Simulation summary

Within GGA-PBE, the B1 AlN (110) surface (thickness t = 8.6 Å) is found to have a calculated smallest direct gap of 0.967 eV. Measurements on AlN (F-43m) find a smallest direct gap of 5.93 eV (film, spectroscopic ellipsometry).
the tetragonal SnHfO4 (110) surface (I41md) (thickness t = 4.8 Å) was studied in PBE0@PBE, where its calculated smallest direct gap equals 4.840 eV.
Within HSE06@PBE, a (110)-oriented slab of InSb (t ≈ 12 Å, outermost Sb atoms replaced with P) is found to have a calculated smallest direct gap of 0.722 eV.
The (10-10) surface of wurtzite CdS (P63mc) (7.3 Å film) was studied in PBE0@PBE, where its calculated smallest direct gap equals 3.160 eV. In the lab, bulk CdS (P63mc) shows a band gap of 2.4 eV (295 K).